Calculated properties

| compound | space group | lab value | theory | result |
|---|---|---|---|---|
| fluorite-type strontium chloride | - | volume 28.23 Å³/atom (diffraction) | PBE+D3 | mean atomic volume 28 Å³ per atom |
| rock-salt silver bromide | - | zone-centre TO phonon 79.63 cm⁻¹ | PET-OMat, harmonic, on a structure that the potential relaxed and DFT didn't | zone-center transverse-optic mode frequency ωTO 70.0 cm-1 |
| Li2WO6Te | P21/c, #14 | - | LAK | enthalpy of formation -2.1 eV per atom |
| 2D layered perovskite cesium antimony iodide | - | a = 8.435, c = 10.39 Å (diffraction) | MS2 | a-axis length 8.523 Å; unit-cell edge length c 10.502 Å |